First-principles data

| Crystal | Method | Unit cell dimension a [Å] | Length of lattice vector c [Å] | experimental value |
|---|---|---|---|---|
| stannite Cu2CdSnTe4 | r²SCAN | 6.255 | 12.38 | a = 6.2 Å |